Calculated properties

crystal & symmetry & case & functional & remark & result & expt. \\
\hline
CrCo$_{3}$ & I4/mmm, No. 139 & biaxially strained by +1% in the (001) plane & MVS & doubtful & net spin moment 0.4 μB per atom & - \\
Cr3Si-type Nb$_{3}$Si & - & biaxially strained by +2.4% in the (111) plane & LDA & - & mean atomic volume 16 Å³/atom & unstrained Nb3Si (Pm-3m): volume = 18.79 Å³/atom (diffraction) \\